{"compound": "C₁₂H₁₈N₄O₆U", "space_group": "P-1", "experimental value": "volume = 9.92 Å³/atom (173 K, diffraction)", "method": "r2SCAN+rVV10", "volume [Å³ per atom]": 9.4}
{"compound": "Li₄FeO(PO₄)₂", "space_group": "C2/m", "method": "r2SCAN+U", "volume [Å³ per atom]": 10.3}
{"compound": "C₈H₄Cl₁₂CuN₆", "space_group": "P-1", "experimental value": "volume = 17.81 Å³/atom (296 K, diffraction)", "method": "r2SCAN+rVV10", "volume [Å³ per atom]": 17.1}
{"compound": "Ba₂AuP₃", "space_group": "P2₁/c", "method": "r2SCAN+rVV10", "volume [Å³ per atom]": 25.6}
{"compound": "Na₂NdAcTe₄", "space_group": "P2/m", "method": "r2SCAN+rVV10", "volume [Å³ per atom]": 34.6}
{"compound": "La₂Ni₉Al₁₆", "space_group": "Immm", "method": "DFT (r2SCAN)", "volume [Å³ per atom]": 14.9}
{"compound": "Y2Te", "space_group": "Pnma", "method": "r2SCAN+rVV10", "volume [Å³ per atom]": 28.7}
{"compound": "Mn₃Pd₅", "space_group": "P4/mmm", "method": "DFT (r2SCAN)", "volume [Å³ per atom]": 14.8}
{"compound": "CsSr₂Nb₃O₁₀", "space_group": "P4/mmm", "experimental value": "volume = 14.71 Å³/atom (diffraction)", "method": "DFT (r2SCAN)", "volume [Å³ per atom]": 15.0}
{"compound": "BaSm₂FeS₅", "space_group": "I4/mcm", "method": "DFT (r2SCAN)", "volume [Å³ per atom]": 22.8}
{"compound": "PbCd₃Cl₈", "space_group": "R-3m", "method": "r2SCAN+rVV10", "volume [Å³ per atom]": 26.2}
{"compound": "Ba₂CaPaO₆", "space_group": "P2₁/c", "method": "DFT (r2SCAN)", "volume [Å³ per atom]": 16.8}
{"compound": "TaSe₃", "space_group": "P2₁/m", "method": "r2SCAN+rVV10", "volume [Å³ per atom]": 21.3}
{"compound": "BaAgInGa2", "space_group": "Imm2", "method": "DFT (r2SCAN)", "volume [Å³ per atom]": 24.6}
{"compound": "Tl₂CdI₂F₂", "space_group": "I4/mmm", "method": "r2SCAN+rVV10", "volume [Å³ per atom]": 26.3}
{"compound": "CdGeTeO₆", "space_group": "P-31c", "method": "DFT (r2SCAN)", "volume [Å³ per atom]": 12.0}